Calculated properties

crystal	space group	method	result	expt.
cesium magnesium iodide (CsMgI3)	Pm-3m	hybrid DFT (HSE06)	calculated direct band gap 2.49 eV	CsMgI3 (CsNiCl3 type, P63/mmc): band gap 4.8 eV (approximate value)
Ba1 O4 Rb2	I-42d	hybrid DFT (HSE06)	calculated direct band gap 4.62 eV	-
K1 Pb1 Sb1	P6_3mc	hybrid DFT (HSE06)	calculated direct band gap 0.83 eV; D_calc 5.27 g/cc; energy relative to competing phases -24 meV/atom	-
KBaVS4	P21/m	DFT-PBE	calculated direct band gap 1.56 eV	-
CuNbN2	R-3m	r2SCAN+rVV10	calculated direct band gap 0.75 eV	-
Ba5 Cl2 H8	R3m	hybrid DFT (HSE06)	calculated direct band gap 2.55 eV	-
As4 Mg1	P4_12_12	hybrid DFT (HSE06)	calculated direct band gap 1.50 eV	-
Sb2 Se1 Te2	P2_1/m	hybrid DFT (HSE06)	calculated direct band gap 0.80 eV	Sb2 Se1 Te2 (alloy, R-3m): band gap 0.42 eV (98 K, FTIR)